Computed values

When W4S3Se4Te (#8) (-1.6% uniaxial strain along [010]) is calculated with GFN1-xTB (tight binding) (remark: doubtful), the electron band mass is 0.57 mₑ.
When LaBi2AlO6 (#31) is calculated with PBEsol, the volume per atom is 15.4 Å3/atom.
When RuO4 (ruthenium tetraoxide) (#15) (-1.5% biaxial strain in the (100) plane) is calculated with LDA, the volume per atom is 12.7 Å3/atom.
When GaN5O14 (#82) (+3% biaxial strain in the (001) plane) is calculated with HSE06@PBE, the calculated direct gap Eg,dir is 3.831 eV.
When NiCo2SiGe (#187) (+3% biaxial strain in the (0001) plane) is calculated with SevenNet-l3i5 (machine-learned potential), the E(ε) − E(0) is 19.95 meV atom⁻¹ and the average in-plane normal stress (+ tensile, − compressive) is 8.581 GPa.
We ran HSE06@PBE on In5GaAl2N8 (#8) (-3.6% biaxial strain in the (001) plane, other dimensions held) and found that its calculated direct gap Eg,dir is 1.795 eV.
When a nanosheet of PbO (plumbous oxide) (on the lattice of SnO) is calculated with PBE, the ionisation energy is 4.93 eV.
We ran MEAM (force field) on Fe9Co5Ni2 (#123) (-3.6% uniaxial strain along [100]) and found that its E(ε) − E(0) is 3.309 meV atom⁻¹ and its axial stress under uniaxial loading (tensile positive) is -2.660 GPa.
In experiments on K2S3 (Cmc21), the volume is 27.08 Å³/atom (diffraction). We ran PET-OMat-S (machine-learned potential) on K2S3 (Cmc21) and found that its volume per atom is 28.4 Å3/atom.
We ran PBEsol on Ga6O (#166) and found that its formation energy is -0.32 eV/atom.
When alpha-dirhodium trioxide is calculated with r2SCAN, the electron band mass is 2.70 mₑ.
When Sc2Sb2S3Te3 (#12) is calculated with LDA (remark: doubtful: it includes the strain energy of another functional's geometry), the formation energy is -0.86 eV/atom.
We ran r2SCAN on Si2GeSn (#156) (+2.25% uniaxial strain along [11-20], other dimensions held) and found that its E(ε) − E(0) is 5.067 meV atom⁻¹ and its axial stress under uniaxial loading (tensile positive) is 2.969 GPa.
We ran MACE-MPA-0 (machine-learned potential) on Mg3Al2SnO8 (#8) and found that its VRH shear modulus G is 70.79 GPa, its Young's modulus (Voigt–Reuss–Hill average) is 185.2 GPa, its Poisson's ratio (Voigt–Reuss–Hill average) is 0.308, its longitudinal wave velocity of the polycrystalline aggregate is 7.978 km s⁻¹, its shear sound speed (polycrystalline) is 4.201 km s⁻¹ and its Debye characteristic temperature from elastic data is 628.0 K.
We ran PBE+D3(BJ) on Cu2ZnGeTe4 (#121) and found that its volume per atom is 26.7 Å3/atom.
When MgAg2SiS4 (#1) is calculated with PBEsol, the volume per atom is 21.1 Å3/atom.
We ran PBE+D3(BJ) on W2VS4Se2 (#8) and found that its formation energy is -0.83 eV/atom.
When Mn2OSe (#5) (on the lattice of Cu2OSe) is calculated with PBE, the total magnetic moment per atom is 1.59 Bohr magnetons per atom.
When SrCaTiSnO6 (I-4) (-1.5% biaxial strain in the (100) plane) is calculated with PBE (remark: doubtful), the directional harmonic mean hole mass ⟨1/mh*⟩⁻¹ is 2.023 mₑ.
When Ga2AlSb2As (#156) is calculated with PBE, the elastic modulus C44 is 28.05 GPa.
We ran PBE on tetragonal CsAuI3 (+2.4% biaxial strain in the (100) plane, other dimensions held) and found that its average nearest-neighbor distance is 2.988 Å, its shortest I–X distance (X in the first shell) is 2.614 Å and its largest I–ligand distance in the first coordination shell is 2.697 Å.
Measurements on HfO2 (Fm-3m) find a volume of 11.15 Å³/atom (diffraction). We ran WC on cubic hafnium(IV) oxide (#225) and found that its volume per atom is 10.7 Å3/atom.
When Al2GaNP2 (#156) is calculated with HSE06, the calculated direct gap Eg,dir is 0.176 eV.
When LuNi2Si2 (#139) (on the lattice of LuPt2Si2) is calculated with PBEsol, the density of electronic states g(E) within roughly 0.2 eV on either side of the Fermi level is 0.651 states/eV per atom.